Simulation summary

When Cd substituting for Cu (site 2 of 4) in Cu3In2GaSe6 (C2) (1 in 6) is calculated with AM05 (remark: doubtful: it includes the strain energy of another functional's geometry), the substitution energy is 0.04 eV.

We ran HISS on the (1 0 0) facet of SrRuPF (P4/nmm, #129) (10.0 Å thick film) and found that its computed band gap is 0.00 eV.

When HgZnS2 (Pmc2_1, #26) is calculated with SevenNet-l3i5 (machine-learned potential), the shear modulus (Hill average) is 19.47 GPa, the Young's modulus (Hill average) is 52.35 GPa, the Poisson's ratio (Hill average) is 0.344, the longitudinal speed of sound in a polycrystal is 3.743 km/s, the transverse speed of sound in a polycrystal is 1.823 km/s and the elastic Debye temperature is 213.2 K.

As measured, PtTe2 (P-3m1) has a = 4.025, c = 5.224 Å (trigonal 1T (CdI2 type), single crystal, X-ray diffraction). We ran GGA-PBEsol on PtTe2 (P-3m1) and found that its lattice constant a is 4.045 Å and its lattice constant c is 5.151 Å.

We ran HISS on the (100) surface of Pd3Se2 (Cmcm) (7.1 Å film) and found that its computed band gap is 0.00 eV.

When the (100) surface of BaZrN2 (P4/nmm) (10.3 Å film) is calculated with DFT-LDA, the electron affinity is 1.71 eV.

When Ag substituting for Mn (5-fold site) in Mn3N2 (I4/mmm) (1 in 24) is calculated with GGA-PBEsol, the substitution energy is 3.09 eV.

When a (101) film of Sc2O (about 12 Å thick) is calculated with r²SCAN, the density of states within about 0.2 eV of the Fermi level is 0.824 states/eV per atom.

We ran r²SCAN on Se substituting for As (site 3 of 4) in Ga7P3As4 (R3m) (6.25% Se) and found that its computed widest gap near the Fermi level is 0.996 eV and its computed gap between filled and empty levels is 0.000 eV.

We ran HSE on a neutral Al vacancy (site 5 of 6) in Al6BP7 (R3m) (56-atom cell, from the pure elements) (remark: doubtful: it includes the strain energy of another functional's geometry) and found that its formation energy is 5.52 eV.

When Bi substituting for S in Mg2CuInS4 (I-42m) (1 in 16) is calculated with MACE-MPA-0 (machine-learned potential), the substitution energy is 2.94 eV.

We ran GGA-PBEsol on orthorhombic yttrium indium oxide and found that its mean electronic relative permittivity is 4.664 and its long-wavelength refractive index (mean over directions) is 2.160.

When Cd2Hg8Se3S5Te2 (C2, #5) is calculated with Stillinger-Weber (force field), the bulk modulus is 56 GPa.

When the (11-20) surface of LaPbSbO6 (P312) (8.2 Å film) is calculated with HSE, the ionization energy is 7.76 eV.

We ran HSE on the (1 0 1) facet of MgZr5Zn4 (P4/mmm, #123) (13.0 Å thick film) (remark: doubtful: it includes the strain energy of another functional's geometry) and found that its surface energy is 1.78 J/m².

When a Hf-on-Ta substitution (Hf_Ta) in TaPt2Pd (Pmmn, #59) (1 of 8 replaced) is calculated with HSE, the density of states within about 0.4 eV of the Fermi level is 0.346 states/eV per atom.

When the (100) surface of NpRu2Si2 (I4/mmm) (4.1 Å film) is calculated with r²SCAN, the work function is 4.53 eV.

When La2Pd6B (P-3m1, #164) is calculated with HSE12s, the computed band gap is 0.00 eV.

When a (010) thin film of lead dioxide (PbO2) (thickness: approx. 15 Å) is calculated with HSE12+SOC, the computed band gap is 1.33 eV.

We ran DFT-LDA on the (0 0 1) facet of Ag4Al7 (C2/m, #12) (13.1 Å thick film) and found that its work function is 4.45 eV.

We ran rMS-RPBEl on the (10-10) facet of Mg5Bi (P-62m, #189) (14.4 Å thick film) (remark: doubtful: it includes the strain energy of another functional's geometry) and found that its surface energy is 0.70 J/m².

We ran N12 on a neutral Te vacancy (site 1 of 6) in Cd4Hg3SeTe6 (P1) (28-atom cell) and found that its computed widest gap near the Fermi level is 0.447 eV and its computed gap between filled and empty levels is 0.447 eV.

When the (100) surface of Cu5Ge (C2/m) (7.6 Å film) is calculated with SG4 (remark: doubtful), the density of states within about 0.2 eV of the Fermi level is 0.268 states/eV per atom.

We ran r²SCAN on a neutral O vacancy (next to 2 Hf) in Ba3Hf2VO9 (P-3m1) (30-atom cell, from the pure elements) (remark: doubtful) and found that its formation energy is 5.71 eV.

When the (0 1 0) facet of HfZrCoSi2 (C2/m, #12) (3.8 Å thick film) is calculated with r2SCAN+rVV10, the work function is 4.38 eV.

We ran r²SCAN on HfZr3Pd2 (P4mm, #99) and found that its density of states within about 0.4 eV of the Fermi level is 0.670 states/eV per atom, its shear modulus (Hill average) is 53.47 GPa, its Young's modulus (Hill average) is 141.4 GPa, its elastic constant C11 is 220.4 GPa, its elastic constant C12 is 84.69 GPa and its elastic constant C13 is 109.3 GPa.

We ran SevenNet-0 (machine-learned potential) on Rb2SrSnTe4 (I-42m, #121) and found that its formation energy is -0.95 eV per atom.

When the (0 1 0) facet of CdZn4S2Te3 (Cm, #8) (8.3 Å thick film) is calculated with r²SCAN, the electron affinity is 3.42 eV.

When the (101) surface of B11 TiAg (P4/nmm) (13.5 Å film) is calculated with HSE, the computed band gap is 0.00 eV.

We ran HSE on Al2Ga3NP4 (C2, #5) and found that its formation energy is -0.60 eV per atom.

When Ga3SeS2 (Cm, #8) is calculated with HSE06+D3(BJ), the computed smallest direct gap is 2.249 eV and the hole mass (harmonic mean over directions) is 0.421 m_e.

We ran HSE on Bi substituting for Ge in Y4SiGeS2 (I-4m2) (1 in 4) (remark: doubtful: it includes the strain energy of another functional's geometry) and found that its substitution energy is 0.16 eV.